Calculated properties

rhombohedral Sc$_3$GaO$_6$ [R3, rhombohedral] (under 5 GPa pressure) was studied in DFT-LDA, where its CBM effective mass equals 0.83 mₑ. Within LAK, trigonal ordered Ta$_{0.75}$Nb$_{0.25}$Ni$_2$ [P3m1, trigonal] (remark: doubtful: it includes the strain energy of another functional's geometry) is found to have a ΔE$_f$ of -0.08 eV/atom. HfRe2 [P63/mmc] was studied in DFT (r2SCAN), where its electronic density of states near the Fermi level (within about 0.4 eV) equals 0.782 states/eV per atom. β-MoSi2 [P6222] (+1% biaxial strain in the (0001) plane) was studied in DFT (r2SCAN), where its E(ε) − E(0) equals 3.436 meV/atom and its mean biaxial stress (tension positive) equals 4.173 GPa. Measurements on ZnS (R3m) find a volume of 19.85 Å³/atom (15-layer polytype, diffraction). Within MACE-MPA-0 (machine-learned potential), 15R-ZnS is found to have a mean atomic volume of 20.2 A^3/atom. PdAu [R-3m] (+1% biaxial strain in the (0001) plane) was studied in EAM (force field), where its E(ε) − E(0) equals 2.069 meV/atom and its mean biaxial stress (tension positive) equals 2.038 GPa. cubic Cr$_3$Si [Fm$\bar{3}$m, cubic] was studied in DFT-LDA (remark: doubtful), where its electronic density of states near the Fermi level (within about 0.2 eV) equals 0.827 states/eV per atom, its average electron speed at the Fermi level equals 2.870 10⁵ m/s, its spin polarisation of the electronic states near the Fermi level equals -3.24 % and its largest on-site spin moment equals 0.877 Bohr magnetons. Within DFT (r2SCAN), monoclinic LiBSe$_2$ [Cm, monoclinic] (under 5 GPa pressure) is found to have a computed bandgap energy of 0.00 eV. Within DFT (PBE), Zr2MoRh3 [R-3m] (+3% biaxial strain in the (0001) plane) is found to have a strain component in the direction normal to (0001) of -2.218 %. Within PET-OMat-S+D3(BJ) (machine-learned potential), rhombohedral MgSiN$_2$ [R$\bar{3}$m, rhombohedral] is found to have a ΔE$_f$ of -1.15 eV/atom. Within CHGNet 0.3.0 (machine-learned potential), CsHfF3 [Pm-3m] is found to have a bulk modulus K of 59 GPa. As measured, Si (Fd-3m) has a shear modulus of 65 GPa, a Young's modulus of 160 GPa (298 K), a Poisson's ratio of 0.22 (298 K), a Knoop hardness of 1100 kgf/mm² (298 K), a longitudinal speed of sound of 9101 m/s and a transverse speed of sound of 5.39 km/s (single crystal). Within r2SCAN+rVV10, R8 Si [R$\bar{3}$, rhombohedral] (remark: doubtful) is found to have a G$_{VRH}$ of 69.56 GPa, an E$_{Hill}$ of 165.5 GPa, a ν$_H$ of 0.190, a hardness (Vickers, empirical estimate) of 10.50 GPa, an isotropic aggregate V$_P$ of 8.387 km s⁻¹ and a transverse sound velocity v$_t$ of the polycrystalline aggregate of 5.190 km s⁻¹. CoAuSn8 [C222] was studied in DFT (PBE), where its ΔE$_f$ equals -0.06 eV/atom. Within PET-OMat-S (machine-learned potential), monoclinic PbSi$_3$C$_2$Ge$_2$ [Pm, monoclinic] is found to have a ΔE$_f$ of 0.27 eV/atom. trigonal Ga$_5$AlAs$_5$Bi [P3m1, trigonal] was studied in DFT (PBEsol), where its minimum optical phonon frequency ω$_{min}$ at the Γ point (imaginary modes negative) equals 25.32 cm⁻¹. tetragonal YAlN$_2$ [P4/mmm, tetragonal] was studied in AM05, where its mean atomic volume equals 12.0 A^3/atom. rhombohedral CoHfO$_3$ [R$\bar{3}$, rhombohedral] was studied in DFT (PBE), where its magnetic moment per atom equals 0.60 μB/atom. Measurements on unstrained ZnO (P63mc) find a volume of 11.80 Å³/atom (diffraction). BCT-ZnO (+1% isotropic strain within the (001) plane) was studied in DFT (PBE), where its mean atomic volume equals 13.1 A^3/atom. Within WC, a two-dimensional structure of WTe$_2$ (biaxially strained in plane by +2%) is found to have a computed bandgap energy of 0.95 eV. TiTaC2 [C2/m] (+1.5% uniaxial strain along [001]) was studied in PET-OMAD-S (machine-learned potential), where its E(ε) − E(0) equals 2.577 meV/atom and its applied uniaxial stress (σ > 0 for tension) equals 5.420 GPa. tetragonal ordered PbZr$_{0.5}$Ti$_{0.5}$O$_3$ [P4mm, tetragonal] (-3.6% isotropic strain within the (110) plane) was studied in PET-MAD-S 1.6+D3(BJ) (machine-learned potential), where its mean atomic volume equals 12.9 A^3/atom. orthorhombic ordered Cd$_{0.25}$Hg$_{0.5}$Zn$_{0.25}$Te [Pmm2, orthorhombic] was studied in MACE-MPA-0+D3(BJ) (machine-learned potential), where its G$_{VRH}$ equals 13.69 GPa, its E$_{Hill}$ equals 37.08 GPa, its ν$_H$ equals 0.354, its isotropic aggregate V$_P$ equals 2.994 km s⁻¹, its transverse sound velocity v$_t$ of the polycrystalline aggregate equals 1.423 km s⁻¹ and its θ$_D$ from the mean sound velocity equals 147.9 K. cubic CaSO$_4$ [F$\bar{4}$3m, cubic] ([111] axis strained uniaxially by +2%) was studied in DFT (r2SCAN), where its E(ε) − E(0) equals 0.805 meV/atom and its applied uniaxial stress (σ > 0 for tension) equals 0.527 GPa. Within DFT (PBE), orthorhombic CrNbO$_4$ [Cmmm, orthorhombic] is found to have a mass per unit volume of 5.255 g/cc, an avg. NN distance r$_{NN}$ of 1.993 angstrom, a lattice parameter a of 6.514 angstrom, a unit cell dimension b of 6.630 angstrom, a cell length c of 3.057 angstrom and a ⟨d⟩ from the Nb site to its 6 NNs of 2.001 angstrom.